Computed values

crystal, space group, method, r2SCAN-calculated K_Reuss at 300 K [GPa], experimental value
orthorhombic titanium platinum nitride (Ti2PtN), Cmcm, "r2SCAN, Reuss's bound at 300 K", 219.2, -
cubic barium metastannate, Pm-3m, "r2SCAN, Reuss's bound at 300 K", 150.8, "bulk modulus 145.8 GPa (polycrystal, 95% dense, ultrasonic pulse-echo)"
zircon-type lutetium vanadate, I41/amd, "r2SCAN, Reuss's bound at 300 K", 145.7, "bulk modulus 147 GPa (powder, high-pressure X-ray diffraction in methanol-ethanol)"
Zr2Mo2C3, C2/m, "r2SCAN, Reuss's bound at 300 K", 205.3, -
orthorhombic Cu2SiSe2S, Cmc21, "r2SCAN+rVV10, Reuss's bound at 300 K", 76.9, -
CuAu-I-type GaSb0.5As0.5, -, "r2SCAN+rVV10, Reuss's bound at 300 K", 62.0, -
CrSi2-type tantalum digermanide, -, "r2SCAN, Reuss's bound at 300 K", 155.7, -
niobium gallium carbide MAX phase, -, "r2SCAN, Reuss's bound at 300 K", 180.5, -
SrCu3Sn4O12, Im-3, "r2SCAN, Reuss's bound at 300 K", 191.1, -
Sr-åkermanite (Sr2MgSi2O7), P-421m, "r2SCAN, Reuss's bound at 300 K", 90.3, bulk modulus 107 GPa (high-pressure synchrotron X-ray diffraction)
MoPt2-type Pt2W, -, "r2SCAN, Reuss's bound at 300 K", 303.5, -
corundum-type Nb2Mg4O9, -, "r2SCAN, Reuss's bound at 300 K", 152.4, -
perovskite gadolinium scandium oxide, -, "r2SCAN, Reuss's bound at 300 K", 168.8, -